{"compound": "CuAu", "space_group": "P-3m1", "method": "r²SCAN+SOC", "ΔEf [eV atom⁻¹]": 0.05, "measured": "CuAu (phase not stated): formation enthalpy -4.46 kcal/mol (298.15 K)"}
{"compound": "TeSeO4", "space_group": "C2221", "method": "MS-B86bl", "ΔEf [eV atom⁻¹]": -0.70}
{"compound": "AgRu2", "space_group": "I4/mcm", "method": "HSE06 hybrid DFT", "remark": "doubtful: it includes the strain energy of another functional's geometry", "ΔEf [eV atom⁻¹]": 1.00}
{"compound": "Na2Ag2SeTe", "space_group": "P-6m2", "method": "DFT (PBEsol)", "ΔEf [eV atom⁻¹]": -0.51}
{"compound": "HfV2MoO6", "space_group": "R3", "method": "r2SCAN meta-GGA", "remark": "doubtful", "ΔEf [eV atom⁻¹]": -2.66}
{"compound": "MgNi2Cu3", "space_group": "P6/mmm", "method": "DFT (PBEsol)", "ΔEf [eV atom⁻¹]": -0.01}
{"compound": "Pt3Al", "space_group": "I4/mcm", "method": "HSE06 hybrid DFT", "ΔEf [eV atom⁻¹]": -0.85, "measured": "Pt3Al (P4/mbm): formation enthalpy -280 kJ/mol (quoted from the de Boer 1988 and Pretorius 1991 compilations)"}
{"compound": "La2AlTe", "space_group": "P4/mmm", "method": "r²SCAN+rVV10", "ΔEf [eV atom⁻¹]": -0.99}
{"compound": "TiMo2RuN2", "space_group": "Imm2", "method": "HSE06 hybrid DFT", "ΔEf [eV atom⁻¹]": -0.50}
{"compound": "ordered GaAs0.8Sb0.2", "space_group": "R3m", "method": "vdW-DF3-opt2", "remark": "doubtful: it includes the strain energy of another functional's geometry", "ΔEf [eV atom⁻¹]": -0.27}
{"compound": "MgCdZnTe3", "space_group": "R3m", "method": "SevenNet-l3i5+D3(BJ) (machine-learned potential)", "ΔEf [eV atom⁻¹]": -0.51}
{"compound": "Mg2Hg2Se3Te", "space_group": "R3m", "method": "r2SCAN meta-GGA", "ΔEf [eV atom⁻¹]": -0.76}
{"compound": "TiAlGe", "space_group": "P-62m", "method": "PET-OMat-S (machine-learned potential)", "ΔEf [eV atom⁻¹]": -0.32}
{"compound": "MgAg2SnTe4", "space_group": "I-42m", "method": "r2SCAN meta-GGA", "ΔEf [eV atom⁻¹]": -0.38}
{"compound": "CdSiSb2", "space_group": "I-42d", "method": "TPSS", "ΔEf [eV atom⁻¹]": 0.10}
{"compound": "CuGe2As3", "space_group": "Cc", "method": "DFT-LDA", "remark": "doubtful: it includes the strain energy of another functional's geometry", "ΔEf [eV atom⁻¹]": -0.01}
{"compound": "PbZn4S4Te", "space_group": "R3m", "method": "HSE06 hybrid DFT", "ΔEf [eV atom⁻¹]": -0.70}
{"compound": "InAl3N3P", "space_group": "Pm", "method": "optB88-vdW", "remark": "doubtful: it includes the strain energy of another functional's geometry", "ΔEf [eV atom⁻¹]": -0.99}
{"compound": "Ga2AlAsSe2S", "space_group": "Cm", "method": "HSE06 hybrid DFT", "ΔEf [eV atom⁻¹]": -0.75}
{"compound": "HfZrAuAg", "space_group": "P4mm", "method": "r²SCAN+SOC", "ΔEf [eV atom⁻¹]": -0.38}
{"compound": "Au5InP", "space_group": "P4/mmm", "method": "AM05", "ΔEf [eV atom⁻¹]": 0.01}
{"compound": "LuScCu2O4", "space_group": "P-3m1", "method": "r²SCAN+D3(BJ)", "ΔEf [eV atom⁻¹]": -2.57}
{"compound": "HfZrTi2S8", "space_group": "P3m1", "method": "revTPSS", "remark": "doubtful: it includes the strain energy of another functional's geometry", "ΔEf [eV atom⁻¹]": -1.44}
{"compound": "Ag9Au", "space_group": "P4/mmm", "method": "DFT (PBEsol)", "ΔEf [eV atom⁻¹]": -0.01}